Compound & Symmetry & Case & experimental value & Functional & Remark & Volume [Å³/atom] \\
\hline
Mn$_{2}$FeGa & P4/mmm & - & - & MS-B86bl & - & 12.3 \\
ScBi3Ru2O9 & C2/m & at 10 GPa & - & SevenNet-0 (machine-learned potential) & - & 12.6 \\
KLiNb$_{2}$S$_{6}$ & R3 & +1% (10$\bar{1}$0) biaxial strain & - & r2SCAN & - & 26.3 \\
Co2Pt2PdMn2Ni & C2/m & - & - & PET-OMat-S (machine-learned potential) & - & 13.2 \\
Y4AsP2Se & P2/m & - & - & HSE06 & - & 23.4 \\
In$_{2}$Te & Cmcm & - & - & r2SCAN & - & 30.8 \\
Sn2ZnCdTe4 & P3m1 & - & - & rev-vdW-DF2 & - & 35.0 \\
Hg4GeSTe4 & I4mm & - & - & r2SCAN & - & 28.1 \\
HfSn$_{3}$O$_{8}$ & P422 & - & - & rVV10 & - & 11.6 \\
tetragonal BiOBr & - & - & volume 20.64 Å³/atom (diffraction) & r²SCAN+D3(BJ) & - & 20.9 \\
Ca$_{2}$VO$_{4}$ & I$\bar{4}$2d & NM calculation & - & PBEsol & - & 14.6 \\
TiMo & Pmmn & - & - & EAM (force field) & - & 16.5 \\
Mg$_{2}$PbSnSe$_{4}$ & Pmm2 & - & - & WC & - & 24.7 \\
CaMnO3 & Pm-3m & - & - & HSE12s & not the ground state & 10.1 \\
InGa$_{2}$Al$_{2}$P$_{5}$ & Imm2 & - & - & HSE06 & - & 21.5 \\
NbBi$_{6}$O$_{12}$ & R$\bar{3}$ & - & - & vdW-DF2 & - & 16.5 \\
CuGa$_{2}$SbSe$_{2}$ & I$\bar{4}$m2 & - & - & PET-MAD-S 1.6 (machine-learned potential) & - & 24.3 \\
HfMoSn$_{2}$S$_{8}$ & C2/m & - & - & PBEsol & - & 22.3 \\
MgCdHg$_{2}$Te$_{4}$ & P3m1 & - & - & PBEsol & - & 34.3 \\
Zn$_{2}$Hg$_{3}$SSe$_{4}$ & R3m & - & - & BEEF-vdW & - & 27.8 \\
Ge$_{2}$SeTe & Pmn2$_{1}$ & +2.4% (010) biaxial strain & - & r²SCAN+rVV10 & - & 27.1 \\
K2SI3Br3 & Fmm2 & +2.4% biaxial strain in the (001) plane & - & r2SCAN & - & 35.9 \\
Ga$_{2}$B$_{2}$N$_{3}$As & R3m & - & - & r2SCAN & - & 10.7 \\
LiHfCoGe & F$\bar{4}$3m & - & - & HSE06 & - & 13.1 \\
Zr$_{3}$NbAl$_{2}$C$_{2}$ & P3m1 & - & - & HSE06 & - & 16.4 \\
AlGa$_{5}$N$_{5}$As & P3m1 & under 12 GPa pressure & - & rev-vdW-DF2 & - & 12.1 \\
Ge5C3 & P-43m & - & - & SCAN & - & 14.4 \\
YGeTaO$_{6}$ & P312 & - & - & SevenNet-l3i5 (machine-learned potential) & - & 12.5 \\
MgY2 & I4/mmm & +2.25% biaxial strain in the (100) plane & - & LDA & - & 27.6 \\
Zn$_{2}$Hg$_{2}$SSe$_{2}$Te & Amm2 & - & - & r2SCAN & - & 26.6 \\
Rb$_{2}$O$_{8}$IBr & I$\bar{4}$m2 & under 10 GPa pressure & - & PBEsol & - & 15.2 \\
SrPdAuAsSb & P4/nmm & - & - & r2SCAN & - & 22.9 \\